Simulation summary

Task: estimate the GGA-PBEsol result for a sheet of GeBi2Te4.
Answer: cell length a 4.294 Å, average nearest-neighbor distance ⟨dNN⟩ 3.006 Å and separation of the outermost nuclei along the surface normal 10.94 Å

Task: estimate the GGA-PBEsol result for RhCo5Al6 (P4/mmm).
Answer: mean atomic volume 11.6 Å³/atom

Task: estimate the GGA-PBEsol result for NiCu2Ag (P4/mmm).
Answer: formation energy 0.13 eV per atom

Q: What does HSE06 give for trigonal Sn2GeTe3 (#164) ([1-100], [11-20] shear strain component = +5.4%)?
A: The calculated electronic band gap is 0.00 eV.

Q: What does PBE+D2 give for ScNbSi2 (Amm2) (on the lattice of ScNbGe2)?
A: The density of states N(E) averaged over approximately EF ± 0.2 eV is 0.621 states/eV per atom and the mean Fermi speed is 3.547 10⁵ m/s.

Q: What does GGA-PBE give for Zr3GeO8 (Cmmm) (on the lattice of Sn3GeO8)?
A: The calculated minimum vertical band gap is 2.395 eV.

Q: What does PET-OMat-S (machine-learned potential) give for hexagonal Rh3PrC2 (#191)?
A: The formation energy is -0.01 eV per atom.

Task: estimate the r²SCAN result for trigonal Hg3Cd2MgTe6 (#156).
Answer: cell length a 4.639 Å, unit-cell parameter c 22.63 Å, calculated density 6.365 g cm⁻³ and average nearest-neighbor distance ⟨dNN⟩ 2.831 Å

Task: estimate the MACE-MPA-0 (machine-learned potential) result for monoclinic Nb4Ta2C3 (#12) (C2/m configuration, 50% heteroatomic pairs).
Answer: frequency of the lowest Γ-point optical mode (negative values denote imaginary frequencies) 113.6 cm^-1

Q: What does MACE-MPA-0 (machine-learned potential) give for rhombohedral SnCu4As10 (#160) (remark: without LO-TO splitting)?
A: The highest-frequency Γ mode without LO–TO splitting is 234 cm^-1.

Q: What does GGA-PBEsol give for hexagonal ZnCd (#187)?
A: The frequency of the lowest Γ-point optical mode (negative values denote imaginary frequencies) is 61.84 cm^-1.

Task: estimate the GGA-PBE result for fcc elemental iron (#225) (remark: not the ground state).
Answer: mean atomic volume 10.5 Å³/atom
In the lab, Fe (Fm-3m) shows a volume of 11.58 Å³/atom (diffraction).

Task: estimate the MACE-MPA-0 (machine-learned potential) result for tetragonal TaTiBa2O6 (#123).
Answer: bulk modulus 145 GPa

Q: What does GGA-PBE give for trigonal ZnMgO2 (#156) (under an applied pressure of 2.5 GPa)?
A: The volumetric strain is -1.946 %.

Task: estimate the r2SCAN+rVV10 result for cubic W2SrBaO6 (#225) (remark: doubtful: it includes the strain energy of another functional's geometry).
Answer: formation energy -2.62 eV per atom

Q: What does rSCAN give for a freestanding sheet of AsP (biaxially strained in plane by -0.75%)?
A: The electron affinity (EA) is 4.04 eV.

Q: What does r²SCAN give for monoclinic Sc4GeO8 (#12)?
A: The calculated density is 4.043 g cm⁻³, the average nearest-neighbor distance ⟨dNN⟩ is 1.972 Å, the cell length a is 12.22 Å, the lattice constant b is 3.102 Å, the unit-cell parameter c is 9.922 Å and the conventional unit cell angle β is 123.9 °.

Task: estimate the MACE-MPA-0 (machine-learned potential) result for monoclinic Ni8GeSi7 (#8) (under biaxial strain of -0.5% in the (001) plane).
Answer: total energy per atom referenced to zero strain 0.391 meV per atom and half-trace of the in-plane stress tensor (compression negative) -1.026 GPa

Task: estimate the GGA-PBE result for rhombohedral PdSr4O6 (#167) (cell parameters taken from Ca4PdO6) (remark: without LO-TO splitting).
Answer: highest-frequency Γ mode without LO–TO splitting 593 cm^-1

Q: What does PET-MAD-S 1.6 (machine-learned potential) give for chalcopyrite copper gallium ditelluride (#122)?
A: The mean atomic volume is 27.4 Å³/atom.

Task: estimate the PBE+D3(BJ) result for monoclinic Mo2S2SeTe (#6).
Answer: calculated electronic band gap 0.43 eV

Q: What does r2SCAN+D3(BJ) give for tetragonal magnesium difluoride (under biaxial strain of -2.4% in the (001) plane)?
A: The total energy per atom referenced to zero strain is 8.161 meV per atom and the half-trace of the in-plane stress tensor (compression negative) is -5.236 GPa.

Task: estimate the GGA-PBE result for γ-cuprous bromide (under biaxial strain of -1% in the (111) plane).
Answer: effective mass of electrons 0.13 m0
When unstrained CuBr (F-43m) is measured, the electron mass is 0.28 m_e (from exciton shifts and reduced mass 0.23, exciton band shift ratio).

Task: estimate the RPBE+D3 result for trigonal AuSbCl2I2 (#156) (under an applied pressure of 3 GPa).
Answer: density of states N(E) averaged over approximately EF ± 0.2 eV 0.434 states/eV per atom

Task: estimate the GGA-PBEsol result for rock salt scandium mononitride (under biaxial strain of -1% in the (001) plane).
Answer: calculated density 4.444 g cm⁻³, average nearest-neighbor distance ⟨dNN⟩ 2.214 Å, shortest Sc–neighbor distance in the first coordination shell 2.214 Å, longest Sc–neighbour distance in the first coordination sphere 2.248 Å and (001) out-of-plane strain 0.509 %
Experiment gives unstrained ScN (Fm-3m) a density of 4.2 g/cm³.

Task: estimate the PET-OMAD-S (machine-learned potential) result for KCdCl3 (Pm-3m) (remark: without LO-TO splitting).
Answer: highest-frequency Γ mode without LO–TO splitting 255 cm^-1

Q: What does PET-OMAD-S (machine-learned potential) give for orthorhombic niobia (#65) (ε_[001] = +2%, uniaxial)?
A: The mean atomic volume is 14.0 Å³/atom.
In experiments on unstrained Nb2O5 (C2/c), the volume is 11.91 Å³/atom (diffraction).

Q: What does LDA give for monoclinic GeSi5N8 (#6) (under biaxial strain of +0.75% in the (001) plane)?
A: The calculated minimum vertical band gap is 4.077 eV.

Q: What does GGA-PBE give for Fe2RhCo (Cmmm) (+1.5% biaxial strain in the (100) plane)?
A: The density of states N(E) averaged over approximately EF ± 0.2 eV is 0.806 states/eV per atom, the spin polarisation near the Fermi level is -66.67 % and the largest local spin magnetic moment μ_spin is 3.015 μ_B.

Task: estimate the LAK result for HfMoO5 (I4mm) (remark: doubtful).
Answer: effective mass of electrons 0.51 m0

Task: estimate the GGA-PBE result for orthorhombic Ga4P3As (#38) (under an applied pressure of 6 GPa).
Answer: εs 12.5

Task: estimate the AM05 result for tetragonal hafnium dioxide ((001) plane strained biaxially by +4.5%, remaining dimensions unchanged).
Answer: effective mass of electrons 0.71 m0